Calculated properties

1. A15 Nb3Sn (Pm-3n): r2SCAN-L density of states within about 0.2 eV of the Fermi level 1.511 states/eV per atom
2. MgSc2Ag (Fm-3m, No. 225): DFT (r2SCAN) volume 21.3 Å³ per atom
3. Ba4Pt (Pm-3m, No. 221): SG4 (remark: without LO-TO splitting) top optical phonon 97 cm⁻¹
4. gamma-indium monoselenide, -1% axial strain in the [1-100] direction: rVV10 volume 30.5 Å³ per atom
5. MgHfAs2 (R-3m, No. 166): DFT (r2SCAN) (remark: without LO-TO splitting) top optical phonon 226 cm⁻¹
6. NaIrSeS (Cm, No. 8): hybrid DFT (HSE06) density 7.086 g/cm³, mean distance to the nearest neighbour 2.538 Å, mean distance from S to its 3 nearest neighbours 2.423 Å, mean distance from Se to its 3 nearest neighbours 2.482 Å
7. RbAsCl3F (P1): DFT (r2SCAN) static permittivity 8.9
8. Cs2AuAs (Cmcm, No. 63): HLE17 mean electron mass 0.49 electron masses
9. HfPt2Se5Te (P3m1, No. 156), (0001) biaxial strain, ε_∥ = -2.4%, ε_⊥ = 0: HSE06+D3(BJ) theoretical band gap 0.20 eV
10. WSi2 (Fddd): hybrid DFT (HSE06) density of states within about 0.2 eV of the Fermi level 0.160 states/eV per atom
11. Ga2AlPSb2 (P3m1, No. 156): PET-OMat-S (machine-learned potential) bulk modulus 52 GPa
12. strontium carbonate (SrCO3) (R3m, No. 160): DFT (PBEsol) elastic Debye temperature 406.6 K
13. CaLuLiS3 (C2/m, No. 12): PET-MAD-S 1.6 (machine-learned potential) energy of formation -2.20 eV per atom
14. SrCaSi (F-43m, No. 216): DFT-LDA mean electron mass 0.47 electron masses
15. GeSn2SiO8 (Cmm2): DFT (PBEsol) energy of formation -1.97 eV per atom
16. Ti2LiSb3 (P-4m2, No. 115): LAK volume 21.0 Å³ per atom
17. TiAuZnAl (F-43m, No. 216): HSE03+SOC density of states within about 0.2 eV of the Fermi level 0.505 states/eV per atom, mean Fermi velocity 3.729 10⁵ m/s
18. anatase TiO2 (I41/amd), -2% biaxial strain in the (100) plane: DFT (PBEsol) volume 11.1 Å³ per atom [experimental value: unstrained TiO2 (I41/amd): volume = 11.36 Å³/atom (diffraction)]
19. Nb (Fddd): DFT (r2SCAN) density of states within about 0.2 eV of the Fermi level 1.062 states/eV per atom, mean Fermi velocity 5.842 10⁵ m/s
20. KBiF4 (P4/mmm): SCAN energy of formation -2.71 eV per atom
21. Fr2Na6Te3Se (Fmm2, No. 42): SCAN theoretical smallest direct gap 1.907 eV
22. ZnBiI (Cmcm, No. 63): rVV10 (remark: without LO-TO splitting) top optical phonon 175 cm⁻¹
23. CdGa4Bi4Te (R3m, No. 160), -1.5% equibiaxial strain in (11-20): DFT (PBEsol) volume 31.6 Å³ per atom
24. Te3SeO8 (C2): DFT (r2SCAN) mean electronic relative permittivity 4.922, long-wavelength refractive index (mean over directions) 2.219